Simulation summary

At the optB88-vdW level, I substituting for Se in Cs2AgNbSe4 (C2/c) (1 in 16) shows a net magnetic moment of the simulation cell (spin only) of 1 μB and a max. atomic spin moment ms of 0.729 μB.
At the HSE06+D3(BJ) level, Pt2PdTeSe5 (Cm) shows a V/N of 20 Å3/atom.
According to DFT-PBEsol, the (110) face of Ti2TaBi (P4/mmm) (7.4 Å thick film) has a WF of 4.2 eV.
At the DFT-PBEsol level, the (11-20) face of Fe4Ni3 (R3m) (6.2 Å thick film) shows a specific surface energy of 2.6 J/m^2.
According to MACE-MPA-0+D3(BJ) (machine-learned potential), Zr_{Ru} in RuAl2 (I4/mmm) (1/9 substitution) has a substitution energy E_sub of 2.5 eV.
At the DFT-PBEsol level, B2NP (Pmc21) shows a calculated Eg of 0.7 eV.
At the r²SCAN-L level, La2Ni2Ga (Cmmm) shows a N(E) within ~0.2 eV of EF of 0.705 states/eV per atom.
At the SevenNet-l3i5 (machine-learned potential) level, ordered Cd0.4Hg0.4Zn0.2Te (I-4m2) shows a V/N of 35 Å3/atom.
According to optPBE-vdW, Ru_{Ir} (next to 10 Ir and 2 Mn) in MnIr8 (I4/mmm) (1/24 substitution) has a N(E) within ~0.4 eV of EF of 0.901 states/eV per atom, a near-EF spin polarization of 3.87 % and a max. atomic spin moment ms of 2.055 μB.
According to TASK, neutral V_{Ca} (site 2 of 2) in Ca3InN3 (Cmcm) (28 atoms per supercell) has a calculated largest eigenvalue gap in the neighborhood of the Fermi level of 0.770 eV and a calculated energy separation between the highest filled and lowest empty states of 0.000 eV.
At the r²SCANh level, NaO (C2/m) shows a calculated Eg of 3.7 eV.
According to DFT-HSE06, the (100) face of W2Al5 (P4/mbm) (18.2 Å thick film) has a calculated Eg of 0.0 eV.
According to DFT-HSE06, the (001) face of Sr2AgGe2 (C2/m) (9.8 Å thick film) has a WF of 3.1 eV.
When YInO3 (P63cm) is measured, the band gap is 3.8 eV (powder, diffuse reflectance edge). According to DFT-HSE06, YInO3 (Pnma) has a calculated largest eigenvalue gap in the neighborhood of the Fermi level of 4.302 eV and a calculated energy separation between the highest filled and lowest empty states of 4.302 eV.
According to DFT-r2SCAN, Hf substituting for Ta (site 1 of 2) in 1T'-TaTe2 (C2/m) (1 in 9) has a N(E) within ~0.4 eV of EF of 0.394 states/eV per atom.
According to DFT-PBEsol, the (001) face of RbCuTe3 (C2/c) (7.7 Å thick film) (remark: doubtful) has a WF of 4.8 eV.